DFT results

rhombohedral MoAgCl6 (R-3) (-1% uniaxial strain parallel to [1-100]) was studied in DFT-PBEsol, where its cell volume per atom equals 22.5 A^3/atom.
rocksalt CdSe (+0.75% uniaxial strain parallel to [001]) was studied in MACE-MPA-0 (machine-learned potential), where its cell volume per atom equals 23.7 A^3/atom. In experiments on unstrained CdSe (P63mc), the volume is 28.05 Å³/atom (diffraction).
TaRh (P4/mmm) was studied in PET-OMat-S (machine-learned potential), where its min. optical phonon freq. at Γ (imag. as negative) equals 131.4 cm-1.
Within DFT-PBEsol, monoclinic MnSeO5 (C2/c) is found to have a calculated band gap of 0.00 eV.
tetragonal ErRhIn5 (P4/mmm) was studied in DFT-PBEsol, where its cell volume per atom equals 22.2 A^3/atom.
Within revTPSS, tetragonal CO2 (P42/mnm) (pressure: 1.5 GPa) (remark: doubtful) is found to have a mh* (harmonic average over directions) of 2.833 m₀.
rhombohedral Nb4W2CoCu (R-3m) was studied in DFT-PBEsol, where its electronic density of states near the Fermi level (within about 0.2 eV) equals 0.805 states/eV per atom, its DOS spin polarization near EF equals 19.59 % and its maximum spin magnetic moment on a single atom equals 0.985 Bohr magnetons.
tetragonal Al7NSb6 (I-4m2) was studied in DFT (r2SCAN), where its mh* (harmonic average over directions) equals 0.223 m₀.
rhombohedral CsNa2As (R3m) was studied in rSCAN (remark: doubtful: it includes the strain energy of another functional's geometry), where its enthalpy of formation equals -0.45 eV/atom.
Within PET-OMat-S (machine-learned potential), AgBiTe2 (I-42d) is found to have a min. optical phonon freq. at Γ (imag. as negative) of 21.51 cm-1.
Within evGW0@r2SCAN, rhombohedral La2Te2S (R-3m) is found to have a calculated min. direct gap of 2.423 eV.
cubic Pt6GaSn (Fm-3m) (pressure: 9 GPa) was studied in OFR2, where its electronic density of states near the Fermi level (within about 0.2 eV) equals 0.470 states/eV per atom.
C9H5N (P-1) (-0.75% biaxial strain in the (001) plane) was studied in r2SCAN+D3(BJ) (remark: doubtful), where its electron effective mass equals 1.33 m₀.
Within hybrid DFT (HSE06), orthorhombic BaSrAl4Te4Se4 (C222) is found to have a calculated min. direct gap of 3.384 eV.
tetragonal Ni7Pd9 (I4/mmm) was studied in DFT (LDA) (remark: doubtful), where its electronic density of states near the Fermi level (within about 0.4 eV) equals 1.640 states/eV per atom, its DOS spin polarization near EF equals -47.18 % and its maximum spin magnetic moment on a single atom equals 0.797 Bohr magnetons.
tetragonal NbRu5Si4 (P4/mmm) was studied in v2-sregTM, where its calculated band gap equals 0.00 eV.
monoclinic TiNb4N5 (C2/m) (pressure: 6 GPa) was studied in DFT (r2SCAN), where its calculated band gap equals 0.00 eV.
Within rev-vdW-DF2, triclinic C6H6AlIO2 (P-1) (pressure: 2 GPa) (remark: doubtful) is found to have a mh* (harmonic average over directions) of 2.109 m₀.
Within DFT-PBEsol, rhombohedral BiGaCl6 (R-3) (remark: without LO-TO splitting) is found to have a highest-frequency Γ mode without LO–TO splitting of 306 cm-1.
trigonal RhC6N6H3 (P-31m) (-2.4% (0001) biaxial strain) was studied in DFT (r2SCAN) (remark: doubtful), where its electron effective mass equals 1.89 m₀.
monoclinic SrPtP6 (C2/m) was studied in DFT-PBEsol, where its cell volume per atom equals 20.8 A^3/atom.
Within hybrid DFT (HSE06), cubic Ca6Tl2O (Fm-3m) is found to have a min. optical phonon freq. at Γ (imag. as negative) of -29.18 cm-1.
Ti4VC2N3 (R3m) was studied in PET-OMat-S (machine-learned potential), where its shear modulus (VRH average) equals 170.1 GPa, its polycrystalline Young's modulus (Hill) equals 418.4 GPa, its C11 equals 477.7 GPa, its C12 equals 145.5 GPa, its C13 equals 152.6 GPa and its C33 equals 469.8 GPa.
Within TM, trigonal Mn3Si2Te6 (P-31c) (remark: not the ground state) is found to have an electronic density of states near the Fermi level (within about 0.4 eV) of 0.439 states/eV per atom, a DOS spin polarization near EF of -3.22 % and a maximum spin magnetic moment on a single atom of 4.088 Bohr magnetons. In the lab, it shows an ordered moment of 4.2 μB (single crystal, for Mn, 4 K, single-crystal neutron diffraction).